Calculated properties

According to r²SCAN-L, TlBiS2 (R-3m) has an a-axis length of 4.128 angstrom and a unit-cell parameter c of 22.380 angstrom. Measurements on it find a = 4.15 Å (rhombohedral, hexagonal axes).
According to LAK, zero-dimensional perovskite Cs4PbBr6 (R-3c) has an a-axis length of 13.787 angstrom and a unit-cell parameter c of 17.448 angstrom. In experiments on it, a = 13.695, c = 17.303 Å (single crystal, single-crystal X-ray diffraction).
At the optB86b-vdW level, hauerite (MnS<sub>2</sub>) shows an a-axis length of 5.499 angstrom. Measurements on it find a = 6.108 Å (C2 (pyrite type), diffraction).
According to rVV10, 2H-MoSe<sub>2</sub> has an a-axis length of 3.361 angstrom and a unit-cell parameter c of 13.146 angstrom. Measurements on it find a = 3.289, c = 12.96 Å (2H hexagonal, single crystal, single-crystal XRD).
According to HSE06+D3, YAG (Y<sub>3</sub>Al<sub>5</sub>O<sub>12</sub>) (Ia-3d) has an a-axis length of 11.905 angstrom. Measurements on Y3Al5O12 (Ia-3d) find a = 12 Å (cubic).
According to hybrid DFT (HSE06), K1 S8 Sb5 (Pc) has an a-axis length of 8.502 angstrom, a cell length b of 19.807 angstrom, a unit-cell parameter c of 12.553 angstrom and a lattice angle β of 132.35 °.
At the r²SCAN0 level, rocksalt BaO (Fm-3m) shows an a-axis length of 5.521 angstrom. When it is measured, a = 5.53 Å (rock salt).
At the revTPSS level, InI (Cmcm) shows an a-axis length of 4.769 angstrom, a cell length b of 12.535 angstrom and a unit-cell parameter c of 4.772 angstrom. When it is measured, a = 4.763, b = 12.781, c = 4.909 Å (diffraction, on the paper's own axes).